Task: estimate the DFT (PBE) result for rutile germania [P42/mnm] (remark: doubtful).
Answer: calculated minimum direct band gap 1.255 eV
Experiment gives it a band gap of 4.68 eV (rutile, 10 K, optical absorption).

Q: What does DFT (PBE) give for Al3NP2 [P3m1]?
A: The ΔHf is -0.59 eV per atom.

Task: estimate the SevenNet-l3i5 (machine-learned potential) result for IrBi2 [P21/c].
Answer: average volume per atom 25.7 Å3/atom

Q: What does DFT (PBEsol) give for a 2D form of copper(II) telluride (remark: doubtful)?
A: The electronic DOS in a window of about ±0.2 eV centered on the Fermi energy is 0.304 states/eV per atom.